DFT results

## VTi2Zr2N5 (R-3m)
LDA results
density of states within about 0.4 eV of the Fermi energy: 0.501 states/eV per atom

## BaSi2 (P6/mmm), Zn substituting for Si, 1 in 24
PET-OMat-S (machine-learned potential) results
ΔE_sub: -0.44 eV

## Na2CrMoO4 (P2/m)
PBEsol results
remark: doubtful
density of states within about 0.4 eV of the Fermi energy: 0.186 states/eV per atom
spin polarization ratio near the Fermi energy: -17.59 %
maximum site-projected spin moment: 2.127 μ_B

## Ag2Au6Ge (Cmmm), (110) surface, 13.8 Å slab
HSE06 results
density of states within about 0.2 eV of the Fermi energy: 0.297 states/eV per atom

## Sn4AgIr3Ba2 (C222), Pb on the Sn site (Pb_Sn) (site 1 of 3), 1 in every 12 substituted
r2SCAN results
density of states within about 0.4 eV of the Fermi energy: 0.651 states/eV per atom

## SnAg2BeSe4 (I-42m), Cu on the Be site (Cu_Be), 1 in every 4 substituted
r2SCAN results
unit-cell edge length a: 5.582 Å
unit-cell edge length c: 12.68 Å
average distance from the impurity site to the 4 nearest atoms: 2.383 Å
change in average atomic volume: 0.917 %

## ordered Cd0.25Hg0.25Zn0.5S (Pm), Cu on the Cd site (Cu_Cd), 1 in every 4 substituted
r2SCAN results
unit-cell edge length a: 6.779 Å
lattice parameter b: 3.959 Å
unit-cell edge length c: 6.905 Å
average distance from the impurity site to the 4 nearest atoms: 2.292 Å
change in average atomic volume: -2.345 %

## LaRuZn (P-62m)
PET-MAD-S 1.6 (machine-learned potential) results
average volume per atom: 19.9 Å³ per atom

## RhMgF6 (R-3)
EV93 results
maximum site-projected spin moment: 0.698 μ_B

## anti-bixbyite Mg3N2, Ge on the N site (Ge_N) (site 2 of 2), 1 in every 16 substituted
r2SCAN+rVV10 results
calculated max. energy gap near EF: 0.522 eV
calculated HOMO-LUMO energy gap ΔEHL: 0.426 eV
lab value: undoped Mg3N2 (Ia-3): band gap 2.8 eV

## Rh5IrTi2 (I4/mmm)
optPBE-vdW results
formation enthalpy: -0.65 eV atom⁻¹

## ordered In0.5Al0.5As0.5Sb0.5 (Pmmn), neutral In on the As site (In_As), calculated in a cell of 32 atoms
PBEsol results
average displacement of first-nearest-neighbor atoms away from the defect site: 0.047 Å
maximum host-atom displacement: 0.216 Å

## rock-salt LiI, (110) surface, 10.5 Å slab
PBEsol results
calculated lowest direct bandgap: 3.572 eV
lab value: bulk LiI (Fm-3m): band gap 6.0 eV

## Ni2CoV3 (P4/mmm), (101) surface, 9.8 Å slab
r2SCAN results
surface formation energy: 3.19 J/m2

## CoNbTi2 (P4/mmm)
PET-OMat-S (machine-learned potential) results
lowest zone-center optical phonon frequency (negative if imaginary): 138.2 1/cm

## ZnTe (F-43m), Ga substituting for Zn, 3.7% Ga
LDA results
remark: doubtful
net magnetic moment of the simulation cell (spin only): 0.398 μ_B
maximum site-projected spin moment: 0.097 μ_B

## NiC4N2H8O4 (C2/m), two-dimensional (2D) nanosheet, 2 layers thick
HSE06 results
valence band maximum below the vacuum level: 6.47 eV

## BiAgBa (P63/mmc), (11-20) surface, 4.9 Å slab
HSEsol results
electron affinity (EA): 2.70 eV

## ordered Mg0.25Cd0.75S0.75Se0.25 (Cm), (010) surface, 8.3 Å slab
HSE06 results
calculated lowest direct bandgap: 2.898 eV

## Ti2As (Pnma)
optB88-vdW results
density of states within about 0.4 eV of the Fermi energy: 0.862 states/eV per atom

## CrLiSe2 (R-3m), (11-20) surface, 11.0 Å slab
SevenNet-l3i5 (machine-learned potential) results
surface formation energy: 0.62 J/m2

## Ge2PtS2Te2 (C2/m)
HSE06+D3 results
calculated lowest direct bandgap: 1.141 eV

## BiCaBS4 (P-1)
HSE06+D3(BJ) results
calculated max. energy gap near EF: 2.566 eV
calculated HOMO-LUMO energy gap ΔEHL: 2.566 eV

## Ga2Zn7Sc3 (C2/m)
HSE12s results
density of states within about 0.4 eV of the Fermi energy: 0.496 states/eV per atom

## Ba3CuIn (C2/m)
r2SCAN results
average volume per atom: 43.0 Å³ per atom

## In4AuIrSr2 (Amm2), (010) surface, 6.7 Å slab
HSE06 results
remark: doubtful: it includes the strain energy of another functional's geometry
surface formation energy: 0.90 J/m2

## ordered In0.25Al0.75Sb (I-42m), As on the Sb site (As_Sb), with 25% arsenic
DD-RSH-CAM+SOC results
calculated max. energy gap near EF: 1.248 eV
calculated HOMO-LUMO energy gap ΔEHL: 1.248 eV

## Be3ZnTe4 (P-43m)
PBEsol results
unit-cell edge length a: 5.730 Å
D_calc: 5.321 g/cc
mean distance to the closest neighbouring atom: 2.466 Å
mean bond length at the Te site for 4-fold coordination: 2.482 Å

## AuPd14Zr (P4/mmm), neutral vacant Pd site (Va_Pd) (site 1 of 5), calculated in a cell of 32 atoms
mTASK results
density of states within about 0.4 eV of the Fermi energy: 1.025 states/eV per atom

## Bi2Sb2S3 (R-3m), neutral Bi on the Sb site (Bi_Sb), calculated in a cell of 28 atoms
SG4 results
calculated HOMO-LUMO energy gap ΔEHL: 0.000 eV

## Mo2CrCN2 (P-6m2), Se on the N site (Se_N), 1 in every 8 substituted
HSE06 results
density of states within about 0.4 eV of the Fermi energy: 0.151 states/eV per atom
spin polarization ratio near the Fermi energy: 27.51 %
net magnetic moment of the simulation cell (spin only): 9.51 μ_B
maximum site-projected spin moment: 2.934 μ_B

## ordered YOBr0.5I0.5 (P4mm), Se on the Br site (Se_Br), 1 in every 4 substituted
r2SCAN+rVV10 results
ΔE_sub: 2.59 eV